DFT results

Within r²SCAN, NiAs-type IrSn (P = 6 GPa) is found to have a volume change of -3.220 %.

ScSb3Se6 [R3m, no. 160] was studied in r2SCAN0, where its calculated VBM–CBM gap equals 1.39 eV.

Y4AuZn2Al [R-3m, no. 166] was studied in rVV10 (remark: doubtful: it includes the strain energy of another functional's geometry), where its formation enthalpy equals -0.52 eV/atom.

Within PBEsol, La2Sc3In2N7 [R3m, no. 160] is found to have a formation enthalpy of -1.12 eV/atom.

Within WC, Ta2WTiC4 [Cmmm, no. 65] is found to have a DOS within ~0.2 eV of EF of 0.319 states/eV per atom.

BaPbMgO2Br2 [Cm, no. 8] was studied in r2SCAN+rVV10, where its me* equals 0.73 m_0.

Within PBEsol, NaGaSe2 [I-42d, no. 122] is found to have a me* of 0.20 m_0.

RuCu3 [Cmmm, no. 65] was studied in HSE06, where its compression modulus equals 177 GPa.

CaPtGa [P63/mmc] was studied in SevenNet-l3i5 (machine-learned potential), where its cell volume per atom equals 21.9 A^3/atom. As measured, CaPtGa (Pnma) has a volume of 20.14 Å³/atom (diffraction).

GaAl2B2N5 [R3m, no. 160] was studied in BLYP (remark: doubtful: it includes the strain energy of another functional's geometry), where its formation enthalpy equals -0.78 eV/atom.

Within HSE06, Rb2AuH [R-3m, no. 166] (using the Cs2AuH cell parameters) is found to have a calculated VBM–CBM gap of 3.05 eV.

Within HSE06, Ba2TcH7 [Cm] is found to have a calculated direct gap Eg,dir of 2.849 eV, a hole conductivity effective mass (directional harmonic mean) of 4.289 m_0, a VRH shear modulus G of 14.56 GPa, an E_VRH of 38.75 GPa, a νH of 0.331 and a polycrystalline longitudinal sound velocity of 3.598 km/s.

Within SevenNet-0+D3(BJ) (machine-learned potential), ThSF2 [Pmmn, no. 59] is found to have a cell volume per atom of 16.2 A^3/atom.

Within PBEsol, MgV2Rh3 [P4/mmm, no. 123] is found to have a cell volume per atom of 13.8 A^3/atom.

Within HSE06, Mg3ZnO4 [R-3m] (+1.6% uniaxial strain along [1-100]) is found to have a calculated VBM–CBM gap of 5.08 eV.

Within PET-OMat-S (machine-learned potential), In2Ga2AlSb5 [R3m, no. 160] (remark: without LO-TO splitting) is found to have a highest phonon wavenumber at q = 0 (without LO–TO splitting) of 302 cm-1.

Within PBEsol, ordered Sn0.8Ge0.2Te [I4, no. 79] is found to have a cell volume per atom of 30.2 A^3/atom.

Within rev-vdW-DF2, Zr4CN2 [I-4m2, no. 119] is found to have a DOS within ~0.2 eV of EF of 0.633 states/eV per atom.

Within r2SCAN+D4, CdSiF6 [Fm-3m, no. 225] is found to have a static dielectric constant of 4.4.

Within r²SCAN, Al2S2Se [Imm2, no. 44] is found to have a hole conductivity effective mass (directional harmonic mean) of 0.817 m_0.

L12 TiAl3 [Pm-3m] was studied in PBEsol+DMFT, where its long-time d-shell moment in the paramagnet (maximum over sites) equals 0.173 μB, its maximum instantaneous local moment of a d shell equals 1.655 μB and its quasiparticle mass enhancement equals 1.131.

RbNa2BiBr6 [R3, no. 146] was studied in r²SCAN, where its me* equals 1.30 m_0.

Within PBEsol, Cu3ZnO4 [P-43m, no. 215] is found to have a cell volume per atom of 11.2 A^3/atom.

Within r²SCAN, stishovite (silicon(IV) oxide) (-3% [100] uniaxial strain, lateral dimensions fixed) is found to have an energy difference ΔE with respect to the unstrained lattice of 11.17 meV per atom and a uniaxial stress σ (positive in tension) of -14.89 GPa.